Simulation summary

Task: estimate the hybrid DFT (HSE06) result for Cd4Zn2SeS3Te2 [C2] (-4.5% biaxial strain in the (001) plane, other dimensions held).
Answer: minimum optical phonon frequency ω_min at the Γ point (imaginary modes negative) 24.53 cm-1

Task: estimate the DFT (PBEsol) result for rutile SnO2 [P42/mnm, no. 136] ((100)-plane biaxial strain: +1%).
Answer: strain energy Es 1.830 meV/atom and average in-plane normal stress (+ tensile, − compressive) 2.540 GPa

Task: estimate the optB88-vdW result for PtIr2Si4 [R-3m] (at 3 GPa).
Answer: average volume per atom 15.6 Å³/atom

Task: estimate the DFT (PBEsol) result for ordered Zr0.25Hf0.75N [I4/mmm, no. 139].
Answer: average volume per atom 11.5 Å³/atom

Q: What does DFT (r2SCAN) give for TlHg2LiSe2S2 [C2, no. 5]?
A: The formation enthalpy is -0.50 eV atom⁻¹.

Task: estimate the DFT (PBEsol) result for PbSr4S5 [I4/mmm, no. 139].
Answer: directionally averaged hole effective mass (harmonic mean) 0.224 m_0, Voigt–Reuss–Hill shear modulus 33.07 GPa, VRH Young's modulus 82.54 GPa, elastic stiffness constant C11 97.99 GPa and elastic stiffness constant C12 47.61 GPa

Q: What does DFT (r2SCAN) give for PdF4 [Fdd2, no. 43] ((001)-plane biaxial strain: +1.6%)?
A: The maximum first-shell Pd–neighbour separation r_max is 2.032 Å and the εzz (z normal to the (001) plane) is -2.185 %.

Task: estimate the DFT (r2SCAN) result for GaHg3Sr [I4mm, no. 107] (+0.75% uniaxial deformation along [100]).
Answer: lattice constant c 11.36 Å, calculated density 9.885 g/cm³, mean NN distance 2.835 Å, shortest Sr–X distance (X in the first shell) 3.546 Å, maximum first-shell Sr–neighbour separation r_max 3.776 Å and mean ε_trans -0.193 %

Q: What does hybrid DFT (HSE06) give for Ga [Cmcm, no. 63] (3 GPa) (remark: doubtful: it relaxed to a cell whose proportions differ from the given one's by over 8%)?
A: The calculated E_gap is 0.00 eV.
When Ga (Cmce) at ambient pressure is measured, the band gap is 0 eV (a metal, no gap).

Q: What does rVV10 give for CSe [Pnma, no. 62] (1.5 GPa)?
A: The average volume per atom is 22.2 Å³/atom.

Task: estimate the r²SCAN+D4 result for γ-InSe [R3m, no. 160] (-3% biaxial strain in (0001), no Poisson relaxation).
Answer: strain energy Es 17.05 meV/atom and average in-plane normal stress (+ tensile, − compressive) -3.187 GPa

Task: estimate the DFT (r2SCAN) result for InLiS2 [I41/amd, no. 141].
Answer: effective mass of electrons 0.48 m_0

Task: estimate the DFT (PBEsol) result for zinc-blende InSb (3 GPa).
Answer: directionally averaged lattice thermal conductivity κL at 300 K 11.52 W/m·K and κl,avg (300 K, no isotope scattering) 11.60 W/m·K
Experimentally, InSb (F-43m) at ambient pressure has a thermal conductivity of 15.5 W/(m K).

Q: What does optB86b-vdW give for IrCsS2 [P-3m1, no. 164]?
A: The minimum optical phonon frequency ω_min at the Γ point (imaginary modes negative) is 57.30 cm-1.

Task: estimate the rVV10 result for ordered WSe0.25Te1.75 [Cm, no. 8].
Answer: effective mass of electrons 0.57 m_0

Q: What does DD-r²SCANH give for Ga5P4Sb [Imm2]?
A: The calculated direct gap Eg,dir is 1.562 eV.

Q: What does hybrid DFT (HSE06) give for ordered Ta0.5Nb0.5 [Fd-3m, no. 227]?
A: The N(E) within ~0.2 eV of EF is 1.146 states/eV per atom and the average electron speed at the Fermi level is 6.758 10⁵ m/s.

Task: estimate the DFT (r2SCAN) result for GaAgPdCa [R3m, no. 160].
Answer: phonon-limited basal-plane resistivity at 300 K 13.63 μΩ·cm, phonon-limited resistivity along the c axis at 300 K 49.12 μΩ·cm, electron-phonon interaction constant lambda 0.634 and electron mean free path λ (300 K) 6.062 nm

Q: What does r²SCAN+rVV10 give for Ge2Bi2S5 [P-3m1]?
A: The a-axis length is 3.924 Å, the lattice constant c is 15.66 Å, the calculated density is 5.753 g/cm³ and the mean NN distance is 2.711 Å.

Task: estimate the DD-RSH-CAM result for hexagonal LiO [P63/mmc] (-1% uniaxial strain along [11-20]).
Answer: calculated direct gap Eg,dir 6.982 eV
As measured, unstrained LiO (P63/mmc) has an optical gap of 3.0 eV (powder, 295 K, UV/Vis diffuse reflectance).

Q: What does hybrid DFT (HSE06) give for beta-cristobalite-type GeO2 [I-42d, no. 122] ((001)-plane biaxial strain: +3%)?
A: The calculated E_gap is 5.71 eV.
As measured, unstrained GeO2 (rutile, P42/mnm) has a band gap of 4.68 eV (10 K, optical absorption).

Task: estimate the DFT (LDA) result for TiAuGa [F-43m].
Answer: formation enthalpy -0.47 eV atom⁻¹

Task: estimate the DFT (LDA) result for HfTiC2 [Pmmn] (remark: doubtful: it includes the strain energy of another functional's geometry).
Answer: formation enthalpy -0.97 eV atom⁻¹

Task: estimate the hybrid DFT (HSE06) result for ordered Hf2Ga0.5Al0.5N [P-6m2, no. 187].
Answer: calculated E_gap 0.00 eV